Computed values

crystal & symmetry & case & functional & remark & result & experiment \\
\hline
Al$_{3}$Ga$_{4}$P$_{6}$As & No. 160 & - & r²SCAN & - & calculated energy band gap 1.44 eV & - \\
TaCo$_{6}$Ag$_{5}$ & No. 65 & - & r²SCAN & - & E$_{f}$ 0.36 eV atom⁻¹ & - \\
W$_{3}$Mo$_{2}$Ru$_{3}$ & No. 6 & under 20 GPa & M06-SX & - & mean density of states in a window of roughly ±0.2 eV centred on E$_{F}$ 0.503 states/eV per atom & - \\
C$_{30}$H$_{36}$Br$_{2}$N$_{2}$O$_{4}$ & No. 2 & under 0.5 GPa & r²SCAN+D4 & doubtful: the cell isn't fully relaxed & cell volume per atom 8.9 Å^3/atom & C30H36Br2N2O4 (P-1) at ambient pressure: volume = 9.52 Å³/atom (153 K, diffraction) \\
Sn$_{3}$Ge$_{7}$C$_{2}$ & No. 8 & - & r²SCAN & - & ρ$_{calc}$ 5.881 g/cm^3; average nearest-neighbor distance ⟨d$_{NN}$⟩ 2.265 Å; a-axis length 15.78 Å; b-axis length 3.315 Å; c-axis length 9.636 Å; β (conventional cell) 95.53 deg & - \\
Hf$_{2}$NbS$_{3}$Te$_{3}$ & No. 156 & - & HSE12 & - & mean density of states in a window of roughly ±0.2 eV centred on E$_{F}$ 0.310 states/eV per atom & - \\
NbMoAgAl$_{5}$ & No. 25 & - & BEEF-vdW & - & cell volume per atom 16.0 Å^3/atom & - \\
Sb$_{3}$Al$_{5}$PAs$_{7}$ & No. 160 & - & r²SCAN & - & ρ$_{calc}$ 4.155 g/cm^3; average nearest-neighbor distance ⟨d$_{NN}$⟩ 2.508 Å; a-axis length 3.975 Å; c-axis length 92.49 Å; mean distance d$_{avg}$ of the 4 nearest atoms from the Sb site 2.888 Å & - \\
Be$_{8}$Ta$_{3}$Ti & No. 69 & - & PET-OMat-S (machine-learned potential) & - & bulk modulus 153 GPa & - \\
Ti4NbN4 & I4/m & - & HSE & - & elastic stiffness c33 494.4 GPa; elastic stiffness c44 146.1 GPa; ν (Hill average) 0.255; longitudinal wave velocity of the polycrystalline aggregate 9.093 km/s; transverse sound velocity v$_{t}$ of the polycrystalline aggregate 5.213 km/s; Debye temperature from elastic wave velocities 788.1 K & - \\
Pb$_{5}$Sn$_{2}$Te$_{7}$ & No. 71 & - & GGA-PBEsol & - & cell volume per atom 32.8 Å^3/atom & - \\
titanium(II) telluride (TiTe) & No. 187 & - & RPA@r²SCAN & - & E$_{f}$ -0.74 eV atom⁻¹ & - \\
Au3I2ClBr6 & C2/m & - & LDA & doubtful: it includes the strain energy of another functional's geometry & E$_{f}$ -0.27 eV atom⁻¹ & - \\
MoInOF$_{2}$ & No. 123 & - & LDA+SOC & - & mean density of states in a window of roughly ±0.2 eV centred on E$_{F}$ 0.595 states/eV per atom & - \\
Cu$_{3}$VS$_{3}$Te & No. 160 & - & OFR2 & - & reciprocal of the direction-averaged inverse hole effective mass 0.582 mₑ & - \\
V6WMn & Cmmm & - & GGA-PBEsol & - & mean density of states in a window of roughly ±0.2 eV centred on E$_{F}$ 1.114 states/eV per atom & - \\
scheelite-type lutetium vanadate & No. 88 & +2.4% uniaxial strain parallel to [100] & HSE & - & calculated energy band gap 4.05 eV & unstrained LuVO4 (I41/amd): band gap = 3.76 eV (optical absorption) \\
Ga$_{5}$As$_{4}$Sb & No. 166 & - & MS-B86bl & doubtful & mean density of states in a window of roughly ±0.2 eV centred on E$_{F}$ 0.508 states/eV per atom & - \\
In$_{3}$Al$_{2}$BP$_{6}$ & No. 156 & - & MACE-MPA-0 (machine-learned potential) & - & E$_{f}$ -0.17 eV atom⁻¹ & - \\
HfFeAuSi$_{2}$ & No. 119 & - & r²SCAN & - & lowest Γ-point phonon frequency excluding acoustic modes (imaginary reported as negative) 84.76 1/cm & - \\
Li3SbO4 & P-43n & - & MACE-MPA-0 (machine-learned potential) & - & polycrystalline shear modulus in the Voigt-Reuss-Hill approximation 15.20 GPa; Young's modulus (Voigt–Reuss–Hill average) 41.41 GPa; elastic stiffness c11 112.5 GPa; elastic stiffness c12 19.06 GPa; elastic stiffness c44 5.45 GPa; ν (Hill average) 0.362 & - \\
manganese ditelluride (MnTe$_{2}$) & No. 227 & - & r²SCAN+rVV10 & - & mean density of states in a window of roughly ±0.4 eV centred on E$_{F}$ 0.397 states/eV per atom; largest atomic spin magnetic moment 3.623 μ_B; E − E(R$\bar{3}$m) 4.28 meV/atom & MnTe2 (pyrite, Pa-3): ordered moment = 5 μB (for Mn) \\
stannic sulfide (SnS$_{2}$) & No. 166 & under 3 GPa & TASK & - & reciprocal of the direction-averaged inverse hole effective mass 0.596 mₑ & - \\
Na$_{2}$GeN$_{2}$ & No. 12 & - & GGA-PBEsol & - & bulk modulus 40 GPa & - \\